Cl2 S1 Te7 (Cm) was studied in r²SCAN+D4, where its enthalpy of formation equals -0.13 eV/atom.
Within r²SCAN, Cu3 La2 Na1 P3 (P63/mcm) is found to have an enthalpy of formation of -0.91 eV/atom.
europium(III) oxide (R-3c) was studied in the Hubbard-I limit (on PBEsol, with multiplets scaled to measurement), where its CT energy (filled bands → 4f) equals 3.3 eV and its rare-earth valence (Hubbard-I) equals 3.
Within HSE06, Ir3 Rh1 S6 (R3) is found to have a bulk modulus calculated with the HSE06 hybrid functional of 179 GPa, a HSE06 shear modulus G of 99 GPa and a HSE06 Young's modulus of 251 GPa.
Cl8 Mn3 (C2/m) was studied in r²SCAN+U, where its maximum local magnetic moment equals 4.38 μ_B, its saturation magnetic polarisation Js equals 0.00 T and its FM stabilisation energy against the most favourable competing order equals -4 meV per magnetic atom.
Ag1 Ho1 Se2 (P212121) was studied in HSE06 (remark: 4f levels left out), where its calculated minimum direct band gap equals 1.99 eV.
Co1 K2 O3 (Cmcm) was studied in r²SCAN, where its maximum local magnetic moment equals 2.75 μ_B, its saturation magnetic polarisation Js equals 0.00 T and its FM stabilisation energy against the most favourable competing order equals -389.7 meV per magnetic atom.
Within r²SCAN+U+rVV10, Br5 Mn1 W1 (C2/m) is found to have a mass density of 5.03 g/cc and a decomposition energy ΔEd (compound minus competing phases) of 55 meV/atom.
LiBaBe3F9 (R3) was studied in r²SCAN, where its mass density equals 2.99 g/cc and its cohesive energy equals 5.24 eV/atom.
Cr2 Cs1 F5 (C2/m) was studied in r²SCAN+U, where its enthalpy of formation equals -2.80 eV/atom.
Ru1 Sn2 (I4/mcm) was studied in r²SCAN, where its mass density equals 9.57 g/cc, its decomposition energy ΔEd (compound minus competing phases) equals 68 meV/atom, its cohesive energy equals 4.37 eV/atom and its DOS at the Fermi level equals 0.57 per eV per atom.
Within PBE, As2 Ba1 Be2 (I4/mmm) is found to have a volume per atom of 19.9 Å^3/atom.
SrMnN2 (I-42d) was studied in r²SCAN, where its volume per atom equals 14.1 Å^3/atom.
Ca3 Mn3 O9 Y1 (P1) was studied in r²SCAN+U, where its enthalpy of formation equals -2.78 eV/atom.
Within PBE, Ba1 S3 U1 (Pnma) is found to have an enthalpy of formation of -1.75 eV/atom.
Within r²SCAN+rVV10, Br4 Li2 Pb1 (P4/mmm) is found to have a calculated minimum direct band gap of 1.38 eV.
La1 Mn1 O6 Sr1 W1 (I-4) was studied in r²SCAN+U, where its current spin polarization along the optimal direction equals 0.0 %, its maximum altermagnetic splitting ΔE_max equals 0.00 eV and its mean altermagnetic spin-splitting energy ⟨ΔE⟩ equals 0.000 eV.
Within r²SCAN, La2 O1 S4 Sn1 (Pbam) is found to have a volume per atom of 20.7 Å^3/atom.
manganese(III) fluoride (P6322) was studied in r²SCAN, where its maximum local magnetic moment equals 3.41 μ_B, its saturation magnetic polarisation Js equals 1.00 T, its abs(P(EF)) equals 100 % and its FM stabilisation energy against the most favourable competing order equals 36 meV per magnetic atom. As measured, MnF3 (monoclinic, C2/c) has an ordered moment of 4 μB (for Mn, neutron diffraction).
Li1 Ni2 O4 Sc1 (Cmmm) was studied in r²SCAN, where its net magnetic moment μ equals 0.00 μ_B/atom.
Within r²SCAN, Cu2 F5 Rb1 (Pmc21) is found to have a volume per atom of 17.0 Å^3/atom.
Au3 Mn1 (I4/mmm) was studied in PBE, where its calculated electronic band gap equals 0.00 eV.
Within r²SCAN, lithium ozonide (Imm2) is found to have a volume per atom of 9.7 Å^3/atom. In experiments on it, the volume is 9.78 Å³/atom (diffraction).
Within a learned potential, which relaxed it where DFT didn't, strontium cyanate (P1) is found to have a MLIP-relaxed volume of 11.97 Å^3/atom and a MLFF formation energy at the MLFF-optimized geometry of -1.295 eV/atom.